Calculated properties

crystal & space group & system & measured & theory & result \\
\hline
ScCoB4 & Cmmm & spin-orbit: if heavy & - & r2SCAN & logarithmic average phonon frequency ω$_{log}$ in r2SCAN, including any spin-orbit correction 49.0 meV; λ⟨ω²⟩ (r2SCAN, with any SOC correction) 1109 meV² \\
Al1 O1 Sc3 & Pm$\bar{3}$m & - & - & r²SCAN+rVV10 & magnetic moment per atom 0.00 μB per atom \\
Al1 Sb1 Te3 & R3m & - & - & HSE06+D3 & ΔH$_{f}$ -0.24 eV atom⁻¹ \\
As10 Be10 Mn4 Sr1 & C2/m & - & - & r2SCAN & magnetic moment per atom 0.00 μB per atom \\
Cs8 In27 Sb19 & R3 & - & - & HSE06 & calculated VBM–CBM gap 0.46 eV \\
Ag1 Cd1 Hg1 In1 S4 & Pc & - & - & HSE06 & calculated smallest valence-to-conduction band separation at the same k-point 1.43 eV \\
TiNb3C3 & Pm-3m & - & - & PBEsol & calculated VBM–CBM gap 0.00 eV \\
Ba1 Ga1 N1 O1 & Pbca & - & - & r2SCAN & theoretical density 6.14 g/cc; formation energy with respect to competing phases 202 meV atom⁻¹; E$_{coh}$ 4.61 eV atom⁻¹ \\
Os3 Sc1 Ti2 & P4/mmm & - & - & PBEsol & magnetic moment per atom 0.00 μB per atom \\
Ga3 Ge1 Ni2 & Pnma & - & - & r²SCAN, from the optical spectrum & Drude plasma frequency 6.91 eV \\
LaGeSbO6 & P312 & - & - & DD-r²SCANH with spin-orbit coupling & minimum direct energy gap less the fundamental gap with the dielectric-dependent hybrid DD-r²SCANH 0.16 eV \\
LiMoO2 & P-1 & temperature: 300 & - & derived from AMSET without the carriers' screening of phonons (r²SCAN's bands fitted to HSE06's, with spin-orbit coupling), and from the phonons' Boltzmann equation (r²SCAN) & maximum n-type thermoelectric figure of merit at 900 K (κ$_{L}$ scaled from 300 K) 0.39 \\
Te3 Zr1 & Cmcm & - & - & r²SCAN+D4, from the optical spectrum & Drude plasma frequency 4.69 eV \\
YMgScS4 & Imma & - & - & r2SCAN & V/N 23.1 Å^3/atom \\
B2 C6 Li3 & Fmm2 & - & - & phonons alone in r²SCAN, at 300 K & r2SCAN electron mean free path at 300 K 24.5 nm \\
Hg1 K2 Sb2 Sr1 & Pmc2$_{1}$ & - & - & HSE06 & calculated smallest valence-to-conduction band separation at the same k-point 0.49 eV \\
K4Cu3O2(BO3) & P21/m & - & - & r²SCAN+U & ΔH$_{f}$ -1.53 eV atom⁻¹ \\
MgNi3B2 & P6/mmm & - & - & r2SCAN & G 97 GPa; E-modulus 251 GPa \\
Bi1 Rh3 Sn2 & P6/mmm & - & - & r2SCAN & ΔH$_{f}$ -0.34 eV atom⁻¹ \\
B3 Cu1 K1 Se1 & I4/mmm & - & - & r2SCAN & V/N 14.0 Å^3/atom \\
Al7 Ga2 Li11 & R$\bar{3}$m & - & - & r2SCAN & magnetic moment per atom 0.00 μB per atom \\
Ge1 Nb2 Ta2 V7 & P$\bar{3}$m1 & - & - & r2SCAN & G 66 GPa; E-modulus 179 GPa \\
B3 Co1 V1 & Cmcm & - & volume = 7.95 Å³/atom (diffraction) & r2SCAN & V/N 8.1 Å^3/atom \\
Er1 Ga1 Hg1 & P6$_{3}$mc & - & - & r2SCAN & V/N 21.5 Å^3/atom \\